compound & space group & case & measured & functional & remark & calculated electronic band gap [eV] \\
\hline
ZrTi2CuIn2 & I4/mmm & - & - & PBEsol+DMFT & - & 0.00 \\
trigonal GaAl$_3$N$_4$ & P3m1 & P = 10 GPa & Al0.75Ga0.25N (alloy, wurtzite, P63mc): band gap = 5.25 eV (film, 300 K, deep-UV photoluminescence) & HSEsol & - & 5.03 \\
trigonal Mg$_2$STe & P3m1 & - & - & r2SCAN0 & - & 3.36 \\
PbSn3Se4 & Cmmm & - & - & WC & - & 0.00 \\
Cs₂SeSO₅ & P1, No. 1 & - & - & DD-r2SCANH & - & 7.58 \\
monoclinic Ag$_2$In$_2$Se$_3$S & Pm & +1% strain applied along the [010] axis & - & DFT-PBEsol & - & 0.00 \\
orthorhombic GaAlB$_2$P$_4$ & Amm2 & - & - & optB86b-vdW & - & 0.78 \\
Al7As2Sb5 & R3m & - & - & DD-RSH-CAM & - & 1.05 \\
rhombohedral YCd$_2$SbO$_6$ & R3 & at the lattice parameters of YCd$_2$BiO$_6$ & - & GW (G₀W₀@HSE06) & - & 3.75 \\
trigonal SnSi$_4$C$_5$ & P3m1 & - & - & AK13 & - & 1.29 \\
hexagonal KAgF$_2$ & P6$_3$/mmc & - & - & DFT-HSE06 & - & 3.60 \\
tetragonal CuGa$_3$Bi$_2$Te$_2$ & P$\bar{4}$m2 & - & - & DFT-PBEsol & - & 0.00 \\
orthorhombic Cd$_5$S$_2$Te$_3$ & Imm2 & - & - & r2SCANh & - & 1.26 \\
tetragonal Cd$_2$HgZnS$_4$ & P$\bar{4}$m2 & at the lattice parameters of Cd$_2$HgZnSe$_4$ & - & DFT-r2SCAN & - & 0.82 \\
SnSiO3 & R-3 & on the lattice of ZnSiO3 & - & MS2 & doubtful: a control may not isolate what it is meant to, or may not be quite as described & 0.69 \\
tetragonal Al$_4$PAs$_2$Sb & I$\bar{4}$2m & - & - & HISS+SOC & - & 1.99 \\
Ti2AlN & P63/mmc & - & band gap = 0 eV (MAX phase, a metal, no gap) & DFT-HSE06 & - & 0.00 \\
CaSc2Pd3 & P4/mmm & on the lattice of CaSc2Ni3 & - & DFT-HSE06 & - & 0.00 \\
cubic LiHfIrSi & F$\bar{4}$3m & - & - & DFT-HSE06 & - & 2.48 \\
tetragonal ScCoAl$_5$ & P4/mmm & - & - & r2SCAN-L & - & 0.00 \\
rhombohedral Cs$_4$SeTe & R$\bar{3}$m & - & - & DFT-HSE06 & - & 2.53 \\
chalcopyrite AgAlS2 & I-42d & - & band gap = 3.13 eV (chalcopyrite) & B1WC & - & 3.07 \\
GeSn3O8 & C2/m & on the lattice of HfSn3O8 & - & HSEsol & - & 1.86 \\
cubic Ba$_2$ZrTiO$_6$ & Fm$\bar{3}$m & -1.5% strain applied along the [111] axis & unstrained Ba2ZrTiO6 (alloy, Pm-3m): band gap = 3.3 eV (diffuse reflectance) & r2SCAN0+SOC & - & 4.88 \\
trigonal WSTe & P$\bar{3}$m1 & +2.4% biaxial strain parallel to (0001) & - & B1WC & - & 0.83 \\
trigonal Sc$_3$Zn$_2$Ga & P$\bar{3}$m1 & -0.8% biaxial strain parallel to (0001) & - & DFT-HSE06 & - & 0.00 \\
TiNbMoSi6 & P2 & - & - & DFT-PBEsol & - & 0.00 \\
Be3Hg3S4Se2 & P3m1 & - & - & DFT-PBEsol & - & 0.00 \\
hexagonal Pd$_3$Al & P6$_3$/mmc & at the lattice parameters of Ag$_3$Al & - & DFT-HSE06 & - & 0.00 \\
monoclinic LaScIn$_2$N$_4$ & C2/m & - & - & DD-r2SCANH & - & 2.55 \\
KYS2 & P-3m1 & on the lattice of KBiS2 & KYS2 (R-3m): optical gap = 4.01 eV (at room temperature, from photoluminescence excitation spectra, on an Eu-doped single crystal) & DFT-HSE06 & - & 3.56 \\
cubic Ca$_4$Po$_3$Te & Pm$\bar{3}$m & +2.4% biaxial strain parallel to (001) & - & DD-r2SCANH & - & 2.72 \\